DFT results

Within MACE-MPA-0 (machine-learned potential), rhombohedral CuNbO3 (R-3c) is found to have an enthalpy of formation of -1.95 eV per atom. Within SevenNet-l3i5 (machine-learned potential), rhombohedral ordered SnSe0.5Te0.5 (R-3m) is found to have an enthalpy of formation of -0.36 eV per atom. Within PBE+D3(BJ), triclinic Mg3N8Si4Zn (P1) (remark: doubtful: it includes the strain energy of another functional's geometry) is found to have an enthalpy of formation of -1.14 eV per atom. Experiment gives ZrTiO4 (orthorhombic alpha-PbO2 type, disordered, Pbcn) a formation enthalpy of -2015 kJ/mol (powder, 298 K, oxide-melt solution calorimetry with tabulated oxide enthalpies). Within MACE-MPA-0+D3(BJ) (machine-learned potential), monoclinic ordered Zr0.5Ti0.5O2 (C2/m) is found to have an enthalpy of formation of -3.34 eV per atom. monoclinic GaIn2N6Sc3 (C2/m) was studied in PBE, where its enthalpy of formation equals -0.75 eV per atom. Within PET-OMat-S (machine-learned potential), monoclinic MoS6VW (Cm) (remark: doubtful: it includes the strain energy of another functional's geometry) is found to have an enthalpy of formation of -0.86 eV per atom. rhombohedral NiPtS2 (R3m) was studied in SevenNet-l3i5 (machine-learned potential) (remark: doubtful: it includes the strain energy of another functional's geometry), where its enthalpy of formation equals -0.14 eV per atom. Within revPBE, orthorhombic IrRu (Pmmn) (remark: doubtful: it includes the strain energy of another functional's geometry) is found to have an enthalpy of formation of -0.03 eV per atom. tetragonal GeHfN8Si4 (I-4) was studied in MACE-MPA-0 (machine-learned potential), where its enthalpy of formation equals -0.88 eV per atom. orthorhombic Al8CoNiRh2Ru4 (Cmmm) was studied in PET-OMat-S (machine-learned potential), where its enthalpy of formation equals -0.76 eV per atom. Within PBE+D2, triclinic MgN8Si4Zn3 (P1) (remark: doubtful: it includes the strain energy of another functional's geometry) is found to have an enthalpy of formation of -1.00 eV per atom. Within PBE, a 2D form of rucklidgeite (Bi2PbTe4) (1 layer) (remark: doubtful: it includes the strain energy of another functional's geometry) is found to have an enthalpy of formation of -0.29 eV per atom. Within PBE+D3, orthorhombic CdS3SeZn3 (Amm2) is found to have an enthalpy of formation of -0.80 eV per atom. Within PBEsol, VSiC2 (P3m1) (remark: doubtful: it includes the strain energy of another functional's geometry) is found to have an enthalpy of formation of 0.11 eV per atom. cubic IrSn2 (Fm-3m) was studied in PBEsol, where its enthalpy of formation equals -0.31 eV per atom. Within PBEsol, CsK3Pb2O6 (Pm) is found to have an enthalpy of formation of -1.28 eV per atom.